PBEsol run on Sc2ZrAl6 (space group P6/mmm) finished: electrical resistivity at 300 K = 15.5 μΩ·cm
BEEF-vdW run on silver nickel tin sulfide Ag2NiSnS4 (space group Fmm2, no. 42) finished: calculated band gap = 0.00 eV
r2SCAN run on sodium thallium copper telluride NaTlCu2Te2 (space group P-3m1, no. 164) finished: electron effective mass = 0.36 m_e
r2SCAN run on CdMg3S2Te2 (space group Pm), +1.5% biaxial strain in the (001) plane finished: volume per atom = 29.0 Å^3/atom
PBEsol run on In3AlPSb3 (space group Amm2), on the lattice of In3AlAsSb3 (remark: without LO-TO splitting) finished: top zone-centre optical mode = 311 cm⁻¹
HSE06 run on B19 PtV finished: volume per atom = 13.8 Å^3/atom; vs expt.: PtV (P4/mmm): volume = 14.08 Å³/atom (diffraction)
r2SCAN run on W2VMo (space group Fm-3m), on the lattice of Nb2VMo finished: DOS near EF (about ±0.2 eV) = 0.444 states/eV per atom, avg. Fermi velocity vF = 6.728 10⁵ m/s
HSE06 run on Ta2BaAs2O11 (space group R-3m, no. 166) finished: calculated Eg (direct) = 4.418 eV